DFT results

When AuSe$_2$ (space group Pnnm) (in the unit cell of CuSe$_2$) is calculated with DFT-PBE, the density of electronic states g(E) within roughly 0.2 eV on either side of the Fermi level is 0.418 states/eV per atom, the Drude plasma energy ħω_p averaged over directions is 5.071 eV and the ⟨ρλ⟩ (orientational average) is 13.48 10⁻¹⁶ Ω m².
When CoFe$_2$Mn (space group Pmmm) (-2.25% uniaxial deformation along [100]) is calculated with DFT-PBE, the density of electronic states g(E) within roughly 0.2 eV on either side of the Fermi level is 0.939 states/eV per atom, the ⟨v$_F$⟩ is 2.624 10⁵ m/s, the spin polarization near the Fermi level is 53.96 %, the max. atomic spin moment m$_s$ is 2.497 Bohr magnetons, the strain energy is 3.016 meV/atom and the uniaxial stress σ (positive in tension) is -4.092 GPa.
When rock-salt YSe (space group Fm-3m) is calculated with DFT-PBEsol, the density of electronic states g(E) within roughly 0.2 eV on either side of the Fermi level is 0.492 states/eV per atom and the ⟨v$_F$⟩ is 8.498 10⁵ m/s.
When delta-WN (space group P-6m2) is calculated with WC, the density of electronic states g(E) within roughly 0.2 eV on either side of the Fermi level is 0.494 states/eV per atom and the ⟨v$_F$⟩ is 7.257 10⁵ m/s.
We ran DFT-r2SCAN on WVTaN$_3$ (space group Amm2) (under 3 GPa pressure) and found that its density of electronic states g(E) within roughly 0.2 eV on either side of the Fermi level is 0.409 states/eV per atom.
We ran DFT-r2SCAN on a sheet of Ni2SeTe and found that its density of electronic states g(E) within roughly 0.2 eV on either side of the Fermi level is 1.280 states/eV per atom.
We ran WC on CaCu5-type Co$_5$La (space group P6/mmm) and found that its density of electronic states g(E) within roughly 0.2 eV on either side of the Fermi level is 1.553 states/eV per atom, its spin polarization near the Fermi level is -79.12 % and its max. atomic spin moment m$_s$ is 1.430 Bohr magnetons. Measurements on it find an ordered moment of 1.76 μB (for Co, 293 K, time-of-flight neutron powder diffraction).
We ran DFT-PBEsol on PtCoRuSi$_6$ (space group Imm2) (biaxially strained by +1% in the (100) plane) and found that its density of electronic states g(E) within roughly 0.2 eV on either side of the Fermi level is 0.392 states/eV per atom.
When InNiZr$_2$Li (space group Cmmm) is calculated with DFT-PBE, the density of electronic states g(E) within roughly 0.2 eV on either side of the Fermi level is 0.854 states/eV per atom.
We ran DFT-PBEsol on MoAlN$_2$ (space group P$\bar{3}$m1) and found that its density of electronic states g(E) within roughly 0.2 eV on either side of the Fermi level is 0.278 states/eV per atom and its ⟨v$_F$⟩ is 6.557 10⁵ m/s.
We ran DFT-r2SCAN on NiIrSi$_2$ (space group Pmc2$_1$) and found that its density of electronic states g(E) within roughly 0.2 eV on either side of the Fermi level is 0.317 states/eV per atom.
We ran DFT-PBEsol on beta-CuPd (under 12 GPa pressure) (remark: doubtful) and found that its density of electronic states g(E) within roughly 0.2 eV on either side of the Fermi level is 0.668 states/eV per atom.
When VAg3 (space group Pm-3m) (+1% uniaxial strain along [111]) is calculated with DFT-PBE, the density of electronic states g(E) within roughly 0.2 eV on either side of the Fermi level is 0.690 states/eV per atom, the ⟨v$_F$⟩ is 3.332 10⁵ m/s, the spin polarization near the Fermi level is 38.47 %, the max. atomic spin moment m$_s$ is 2.765 Bohr magnetons, the strain energy is 0.599 meV/atom and the uniaxial stress σ (positive in tension) is 1.148 GPa.
We ran DFT (LDA) on InAuTe$_2$ (space group P3m1) and found that its density of electronic states g(E) within roughly 0.2 eV on either side of the Fermi level is 0.249 states/eV per atom.
We ran DFT-PBEsol on rock-salt ZrN (space group Fm$\bar{3}$m) (+1.5% uniaxial deformation along [001]) and found that its density of electronic states g(E) within roughly 0.2 eV on either side of the Fermi level is 0.331 states/eV per atom, its ⟨v$_F$⟩ is 10.17 10⁵ m/s, its strain energy is 3.991 meV/atom and its uniaxial stress σ (positive in tension) is 7.453 GPa.
When CuNi3Zn4 (space group I4/mmm) is calculated with DFT-r2SCAN, the density of electronic states g(E) within roughly 0.2 eV on either side of the Fermi level is 0.352 states/eV per atom.
When ReMnBa$_2$Sb$_4$ (space group I$\bar{4}$m2) (+1.5% uniaxial deformation along [110]) is calculated with DFT-PBE, the density of electronic states g(E) within roughly 0.2 eV on either side of the Fermi level is 0.574 states/eV per atom, the spin polarization near the Fermi level is -6.39 %, the max. atomic spin moment m$_s$ is 3.290 Bohr magnetons, the strain energy is 1.598 meV/atom and the uniaxial stress σ (positive in tension) is 1.103 GPa.
When CoFe (space group Cmmm) is calculated with revPBE, the density of electronic states g(E) within roughly 0.2 eV on either side of the Fermi level is 0.795 states/eV per atom, the spin polarization near the Fermi level is -61.42 % and the max. atomic spin moment m$_s$ is 2.667 Bohr magnetons. Measurements on CoFe (Pm-3m) find an ordered moment of 2.9 μB (for Fe).
When Al$_2$NiRu (space group Fm$\bar{3}$m) is calculated with DFT-PBE, the density of electronic states g(E) within roughly 0.2 eV on either side of the Fermi level is 0.415 states/eV per atom, the ⟨v$_F$⟩ is 4.370 10⁵ m/s, the isotropic shear modulus μ (Hill approximation) is 85.44 GPa, the modulus of elasticity (Hill average) is 221.6 GPa, the elastic stiffness constant C$_{11}$ is 255.3 GPa and the elastic stiffness constant C$_{12}$ is 144.8 GPa.
When rhombohedral Ni$_3$S$_2$ (-2.4% axial strain along [11$\bar{2}$0] at fixed cross-section) is calculated with DFT-PBEsol, the density of electronic states g(E) within roughly 0.2 eV on either side of the Fermi level is 0.374 states/eV per atom, the strain energy is 6.106 meV/atom and the uniaxial stress σ (positive in tension) is -6.217 GPa.
We ran LAK on WTiN (space group Cm) (biaxially strained by -1.5% in the (001) plane) and found that its density of electronic states g(E) within roughly 0.2 eV on either side of the Fermi level is 0.313 states/eV per atom.
We ran DFT (LDA) on Pb$_3$Si$_5$ (space group C222) (in the unit cell of Pb$_3$Ge$_5$) and found that its density of electronic states g(E) within roughly 0.2 eV on either side of the Fermi level is 0.468 states/eV per atom.
When Bi$_2$Ga$_2$CaBa (space group P2/m) (+2.4% axial strain along [100] at fixed cross-section) is calculated with DFT-PBE, the density of electronic states g(E) within roughly 0.2 eV on either side of the Fermi level is 0.358 states/eV per atom.
When GaCdCuO$_3$ (space group P3m1) is calculated with DFT (LDA) (remark: doubtful: the average over energy may be far from the value at the Fermi level itself, and can even change the other way), the density of electronic states g(E) within roughly 0.2 eV on either side of the Fermi level is 0.577 states/eV per atom.